First-principles data

Q: What does DFT-r2SCAN give for monoclinic SrLaCuSe3 [P2_1/m, #11]?
A: The calculated electronic band gap is 0.89 eV.

Q: What does DFT-HSE06 give for the (10-10) surface of trigonal ScHf2N3 [P-3m1, #164] (5.5 Å thick layer)?
A: The calculated electronic band gap is 0.00 eV.

Q: What does DFT-HSE06 give for the (10-10) surface of MnSe [P63mc] (14.3 Å film) (remark: not the ground state)?
A: The calculated electronic band gap is 1.91 eV.
As measured, MnSe (P63mc) has a band gap of 3.5 eV (nanostructure, optical gap).

Q: What does LAK give for tetragonal YAgO [P4/nmm, #129]?
A: The calculated electronic band gap is 0.00 eV.

Task: estimate the HISS result for the (1 0 0) surface of orthorhombic gallium(II) oxide (GaO) [Immm, #71] (9.8 Å thick layer).
Answer: calculated electronic band gap 2.44 eV

Q: What does DFT-HSE06 give for the (0 0 1) surface of tetragonal CaCu4P2 [P4_2/mnm, #136] (7.5 Å thick layer)?
A: The calculated electronic band gap is 0.00 eV.

Q: What does DFT (LDA) give for IrAl3 [P63/mmc]?
A: The calculated electronic band gap is 0.00 eV.

Task: estimate the DFT-PBEsol result for the (110) surface of Mg4Ag5Bi [P4/mmm] (4.8 Å film).
Answer: calculated electronic band gap 0.00 eV

Q: What does DFT-HSE06 give for the (1 0 0) surface of tetragonal LaPdSb2 [P4/nmm, #129] (4.5 Å thick layer)?
A: The calculated electronic band gap is 0.00 eV.

Task: estimate the mBEEF result for the (11-20) surface of rhombohedral CdZn4S2Se3 [R3m, #160] (7.9 Å thick layer).
Answer: calculated electronic band gap 2.50 eV

Q: What does HSE06+D3(BJ) give for a nanosheet of monoclinic HfZrVS6 [Cm, #8] (N = 2 layers)?
A: The calculated electronic band gap is 0.87 eV.

Task: estimate the BLYP result for a (101) film of TiAg (about 14 Å thick, with Cu for the outermost Ag).
Answer: calculated electronic band gap 0.00 eV

Task: estimate the optPBE-vdW result for the (0 0 1) surface of tetragonal WRh4Pt4 [I4/mmm, #139] (7.8 Å thick layer).
Answer: calculated electronic band gap 0.00 eV

Task: estimate the DFT (LDA) result for rhombohedral Sb2STe2 [R-3m, #166].
Answer: calculated electronic band gap 0.00 eV

Task: estimate the HISS result for the (1 0 0) surface of orthorhombic BaY2NiO5 [Immm, #71] (5.6 Å thick layer) (remark: not the ground state).
Answer: calculated electronic band gap 3.66 eV
Experimentally, bulk BaY2NiO5 (Immm) has a band gap of 2.3 eV (photoemission and inverse photoemission).

Task: estimate the GW (G₀W₀@r²SCAN) result for 9R-BaGeO3 [R-3m].
Answer: calculated electronic band gap 4.11 eV

Task: estimate the DFT-PBEsol result for hexagonal Ca3Ag3AsP2 [P-6, #174].
Answer: calculated electronic band gap 0.00 eV

Q: What does DFT-HSE06 give for tetragonal La3GeN [P4/mbm, #127]?
A: The calculated electronic band gap is 0.00 eV.

Task: estimate the HISS result for the (0 1 0) surface of monoclinic Hg3S2Se [Cc, #9] (6.3 Å thick layer).
Answer: calculated electronic band gap 1.94 eV

Task: estimate the GW (G₀W₀@PBEsol) result for the (0 1 0) surface of wolframite-type gallium orthoniobate (5.6 Å thick layer) (remark: doubtful: the cells may differ in a second way, such as a distortion that only some of them made, so their differences needn't come from the stated change).
Answer: calculated electronic band gap 6.17 eV

Q: What does HISS give for the (10-11) surface of rhombohedral Pd2AuBi4 [R-3m, #166] (3.9 Å thick layer)?
A: The calculated electronic band gap is 0.00 eV.

Q: What does HSEsol give for the (11-20) surface of rhombohedral KTlI2 [R-3m, #166] (12.3 Å thick layer)?
A: The calculated electronic band gap is 3.49 eV.

Task: estimate the GW (G₀W₀@PBEsol) result for GaSe [Cmcm].
Answer: calculated electronic band gap 1.49 eV
Experiment gives GaSe (phase not stated) a band gap of 2.0 eV.

Q: What does DFT-r2SCAN give for the (11-20) surface of rhombohedral Ta2AlC [R3m, #160] (6.1 Å thick layer)?
A: The calculated electronic band gap is 0.00 eV.
As measured, bulk Ta2AlC (211 MAX phase, P63/mmc) has a band gap of 0 eV (a metal, no gap).